Simulation summary

Within PET-MAD-S 1.6 (machine-learned potential), TiNbSn2As2 [No. 99] is found to have a volume per atom of 20.0 Å3/atom. Ag2Bi2ZrO4Se2 [I4/mmm] (+0.75% biaxial strain in the (001) plane) was studied in DFT (r2SCAN), where its optical absorption threshold at 10 per micron equals 1.874 eV, its power reflection coefficient at 589 nm equals 34.21 %, its optical constant n at 589 nm equals 3.557, its optical constant n at 193 nm equals 1.859 and its k at 193 nm equals 1.886. CuInSb [I4mm] (on the lattice of AgInSb) was studied in rev-vdW-DF2, where its density of states within about 0.2 eV of the Fermi energy equals 0.453 states/eV per atom. GeH3Cl [No. 36] was studied in HSE06+D3, where its lowest ω_opt(Γ) (< 0 if imaginary) equals 44.53 cm^-1. Within hybrid DFT (HSE06), Zn2HgS2Te [No. 119] (at 3 GPa) is found to have a volume per atom of 23.7 Å3/atom. Within DFT (PBEsol), Rb2ScRuO6 [No. 225] is found to have a K0 of 140 GPa. Within MACE-MPA-0 (machine-learned potential), Sc5SeO4 [No. 166] is found to have a K0 of 169 GPa. Within DFT (PBEsol), Co6HfGe4 [P-6m2] is found to have a lowest ω_opt(Γ) (< 0 if imaginary) of 75.45 cm^-1. Within DFT (r2SCAN), Rh4Zn3Sn [No. 139] is found to have an enthalpy of formation of -0.53 eV per atom. Measurements on BaBiO3 (C2/m) at ambient pressure find a volume of 16.51 Å³/atom (diffraction). Within PET-MAD-S 1.6 (machine-learned potential), BaBiO3 [No. 221] (at 2 GPa) is found to have a volume per atom of 16.3 Å3/atom. Within DFT (PBEsol), Ta3NbO10 [No. 1] is found to have a volume per atom of 12.0 Å3/atom. When HgO (Pnma) is measured, the band gap is 2.19 eV (photoconductivity). Within hybrid DFT (HSE06), rock-salt HgO [Fm-3m] (started as rocksalt) is found to have a calculated band-gap energy of 0.00 eV. Within DFT (r2SCAN), Tl2Ni3Se4 [No. 69] (+3.6% shear strain between [010] and [100]) is found to have a ΔE vs. the undeformed cell of 1.310 meV atom⁻¹ and a τ of 0.517 GPa. Experiment gives Ba2MnO3 (Cc) a volume of 17.88 Å³/atom (diffraction). Ba2MnO3 [No. 164] was studied in DFT (PBEsol), where its volume per atom equals 16.9 Å3/atom. Pd6AuAg [No. 123] (on the lattice of Pd6AuCu) was studied in DFT (LDA) (remark: doubtful), where its density of states within about 0.2 eV of the Fermi energy equals 1.025 states/eV per atom. Within DFT (r2SCAN), Ta2Nb4As3Bi3 [No. 8] (+3% biaxial strain in the (100) plane, other dimensions held) is found to have a density of states within about 0.4 eV of the Fermi energy of 0.459 states/eV per atom, a ΔE vs. the undeformed cell of 35.95 meV atom⁻¹ and an average in-plane stress (σxx + σyy)/2 (tensile > 0) of 8.930 GPa.